Computed values

PBE gives GeSiC2 (space group P-4m2) (-0.75% biaxial strain in the (001) plane) a lowest optical phonon at the zone centre (negative if imaginary) of 281.8 cm⁻¹ and a mean electronic relative permittivity of 7.520. SevenNet-l3i5 (machine-learned potential) predicts that ScAlSe3 (space group P63/mmc) has a shear modulus (Hill average) of 20.09 GPa, a Young's modulus (Hill average) of 54.48 GPa, an elastic constant C11 of 87.48 GPa, an elastic constant C12 of 66.41 GPa, an elastic constant C13 of 45.14 GPa and an elastic constant C33 of 82.82 GPa. GFN1-xTB (tight binding) predicts that 4H-SiC (space group P63mc) (+2% uniaxial strain along [11-20]) has an energy relative to the unstrained cell of 4.837 meV/atom and a uniaxial stress, positive in tension of 6.828 GPa. PBEsol predicts that monoclinic VTaO5 (space group P21/m, #11) has a density of 5.767 g/cm³, a mean distance to the nearest neighbour of 1.803 Å, a lattice constant a of 3.898 Å, a lattice constant b of 3.718 Å, a lattice constant c of 12.39 Å and a β of the conventional cell of 90.05 °. PBE gives hexagonal La3BaSb3S (space group P-6m2, #187) (remark: doubtful) an electron effective mass of 4.29 electron masses. PET-MAD-S 1.6 (machine-learned potential) gives InN (space group F-43m) (+2% biaxial strain in the (111) plane) an energy relative to the unstrained cell of 10.72 meV/atom and a mean in-plane stress, positive in tension of 5.297 GPa. PBE predicts that rhombohedral ordered Cd0.2Zn0.8O (space group R3m, #160) has a theoretical smallest direct gap of 0.154 eV. In the lab, SnS1.25Se0.75 (alloy, P-3m1) shows an optical gap of 1.71 eV (300 K, piezoreflectance). HSE06@PBE predicts that Sn4S5Se3 (space group Cm) has a theoretical smallest direct gap of 1.181 eV. PBE gives tetragonal RuTiSr2O6 (space group I4/m, #87) (uniaxially strained by +3% along [001]) a theoretical band gap of 0.00 eV. PET-OMAD-S (machine-learned potential) gives monoclinic HfO2 (+3% axial strain along [010] at fixed cross-section) an energy relative to the unstrained cell of 12.50 meV/atom and a uniaxial stress, positive in tension of 11.45 GPa. r2SCAN+rVV10 gives calomel (HgCl) an electron effective mass of 0.59 electron masses. r2SCAN gives trigonal ordered AlP0.5Sb0.5 (space group P3m1, #156) (uniaxially strained by -1.5% along [11-20]) a lowest optical phonon at the zone centre (negative if imaginary) of 75.29 cm⁻¹.